Formula & Symmetry & Case & Functional & Remark & top zone-centre optical mode [1/cm] & measured \\
\hline
trigonal magnesium antimonide & P-3m1 & uniaxially strained by -1% along [11-20] & GGA-PBEsol & without LO-TO splitting & 247 & - \\
2H-SnS2 & P-3m1 & +1% biaxial strain in the (0001) plane, other dimensions held & PBE+D3(BJ) & without LO-TO splitting & 326 & unstrained SnS2 (P-3m1): highest zone-centre phonon = 339 cm⁻¹ (single crystal, room-temperature far-infrared reflectivity) \\
hcp rhenium & - & biaxially strained by +1.2% in the (0001) plane & GGA-PBE & without LO-TO splitting & 102 & - \\
SnGeSi4 & I-4m2 & - & LDA & without LO-TO splitting & 473 & - \\
γ-TiAl & P4/mmm & at 2 GPa & GGA-PBEsol & without LO-TO splitting & 319 & - \\
tetragonal ZrTiNb$_2$N$_4$ & I-4m2 & - & GGA-PBEsol & without LO-TO splitting & 614 & - \\
B1 yttrium monoselenide & - & - & SevenNet-0 (machine-learned potential) & without LO-TO splitting & 178 & - \\
rock-salt SrS & Fm-3m & at 2 GPa & GGA-PBEsol & without LO-TO splitting & 199 & SrS (NaCl type, Fm-3m) at ambient pressure: zone-centre TO phonon = 194 cm⁻¹ \\
trigonal PdNiSn$_2$ & P-3m1 & - & PET-OMat-S (machine-learned potential) & without LO-TO splitting & 229 & - \\
TiTaCu2 & P-6m2 & - & PET-OMAD-S (machine-learned potential) & without LO-TO splitting & 234 & - \\
A15 V$_3$Sn & - & - & r²SCAN & without LO-TO splitting & 262 & - \\
tetragonal CaZnO$_2$ & I4$_1$/amd & - & SevenNet-0 (machine-learned potential) & without LO-TO splitting & 475 & - \\
lithium fluoride & - & - & GGA-PBEsol & without LO-TO splitting & 315 & highest zone-centre phonon = 305.2 cm⁻¹ \\
CaRu2Ge2 & I4/mmm & - & PET-OMAD-S (machine-learned potential) & without LO-TO splitting & 283 & - \\
wurtzite boron phosphide & - & biaxially strained by -1% in the (0001) plane & GFN1-xTB (tight binding) & without LO-TO splitting & 807 & unstrained BP (zinc blende, F-43m): highest zone-centre phonon = 794 cm⁻¹ (300 K, Raman scattering) \\
TiTaRuAl & P4mm & - & GGA-PBEsol & without LO-TO splitting & 290 & - \\
rhombohedral PbMgSeTe & R3m & - & GGA-PBEsol & without LO-TO splitting & 204 & - \\
beta-cristobalite-type germanium dioxide & I-42d & - & GGA-PBEsol & without LO-TO splitting & 895 & GeO2 (rutile, P42/mnm): highest zone-centre phonon = 870 cm⁻¹ (single crystal, nonpolarized backscattering Raman) \\
cubic CoCuAl$_2$ & Fm-3m & - & GGA-PBEsol & without LO-TO splitting & 331 & - \\
hexagonal magnesium sulfide & P6$_3$mc & - & PET-OMAD-S (machine-learned potential) & without LO-TO splitting & 386 & MgS (Fm-3m): highest zone-centre phonon = 240 cm⁻¹ (infrared spectroscopy) \\
rock-salt potassium fluoride & - & - & GGA-PBEsol & without LO-TO splitting & 184 & highest zone-centre phonon = 185.8 cm⁻¹ \\
MgCdHgS3 & P3m1 & - & PET-OMAD-S (machine-learned potential) & without LO-TO splitting & 344 & - \\
tetragonal CsInSe$_2$ & I4/mcm & - & PET-OMAD-S (machine-learned potential) & without LO-TO splitting & 225 & - \\
cubic LiGa$_2$ & Fm-3m & - & PET-MAD-S 1.6 (machine-learned potential) & without LO-TO splitting & 432 & - \\
orthorhombic Al$_2$GaN$_3$ & Immm & lattice parameters set to Sc$_2$GaN$_3$ values & MACE-MPA-0 (machine-learned potential) & without LO-TO splitting & 478 & - \\
tetragonal CaAl$_2$Se$_4$ & I-4 & - & GGA-PBEsol & without LO-TO splitting & 384 & - \\
BaAlGeH & P3m1 & at 4 GPa & PBE+D3(BJ) & without LO-TO splitting & 1286 & BaAlGeH (P3m1) at ambient pressure: highest zone-centre phonon = 1250 cm⁻¹ (powder, infrared and inelastic neutron scattering) \\
rutile tin dioxide & - & - & PET-OMAD-S (machine-learned potential) & without LO-TO splitting & 723 & highest zone-centre phonon = 782 cm⁻¹ (rutile, single crystal, B2g) \\
NiCuAl2 & P4/mmm & - & LDA & without LO-TO splitting & 380 & - \\
L21 YPd$_2$In & - & - & GGA-PBEsol & without LO-TO splitting & 175 & - \\
tetragonal TaVN & P4/nmm & - & r²SCAN & without LO-TO splitting & 554 & - \\
Mg2GeO4 & Fd-3m & +2.25% biaxial strain in the (001) plane & GGA-PBEsol & without LO-TO splitting & 720 & unstrained Mg2GeO4 (Fd-3m): highest zone-centre phonon = 777 cm⁻¹ (powder, Raman) \\